Computed values

[TM] NaYO2 (P63/mmc): volume = 13.9 Å^3/atom [measured: NaYO2 (C2/c): volume = 13.62 Å³/atom (diffraction)]
[EAM (force field)] Pd (Fm-3m), (110) plane strained biaxially by +1.6%: ΔE vs. the undeformed cell = 5.455 meV atom⁻¹, mean in-plane normal stress in the tension-positive convention = 3.703 GPa
[GGA-PBEsol] SrScAs (P4/nmm): ab-plane ρ × λ = 43.36 10⁻¹⁶ Ω m², out-of-plane (c-axis) ρλ product = 27.97 10⁻¹⁶ Ω m², Poisson's ratio (Hill) = 0.143, isotropic aggregate VP = 3.555 km s⁻¹, polycrystalline shear wave velocity = 2.295 km s⁻¹, θD from elastic constants = 247.3 K
[HSE] TiWHfN3 (P-3m1): E_f = -1.09 eV/atom
[HSE] GaZrSc (I4mm): mean density of states in a window of roughly ±0.2 eV centred on EF = 0.513 states/eV per atom, average Fermi velocity = 4.324 10⁵ m/s, modulus of rigidity (Hill average) = 46.32 GPa, Young's modulus (Voigt–Reuss–Hill average) = 118.8 GPa, single-crystal elastic constant C11 = 161.0 GPa, single-crystal elastic constant C12 = 32.90 GPa
[r2SCAN+D3(BJ)] SbSeBr (P21/m): E_f = -0.55 eV/atom
[r²SCAN] A15 IrTi3, +3.6% biaxial strain parallel to (001), zero out-of-plane strain: mean nearest-neighbour (NN) spacing = 2.619 Å, shortest Ir–neighbor distance in the first coordination shell = 2.814 Å, largest Ir–ligand distance in the first coordination shell = 2.892 Å
[r²SCAN] CuMoBa2N (P4/mmm): magnetic moment = 0.43 μ_B/atom
[GGA-PBEsol] Fr2Au6Se3S (Cm): bulk modulus B0 = 12 GPa
[r²SCAN] Al5P2Sb3 (R3m): crystal density = 3.635 g/cm³, mean nearest-neighbour (NN) spacing = 2.492 Å, a-axis length = 4.166 Å, Al-site bond length averaged over the 4 nearest neighbours = 2.558 Å
[GGA-PBEsol] V2Mn3O8 (P-1), fixed Zn3V2O8 cell: lowest q = 0 optical phonon frequency ν_opt (minus sign if imaginary) = -52.80 1/cm
[GGA-PBEsol] CsBe4P3 (P4/mmm), +2% uniaxial strain along [100], other dimensions held (remark: doubtful): orientationally averaged electronic relative permittivity εr,∞ = 8.741, orientationally averaged refractive index in the long-wavelength limit = 2.957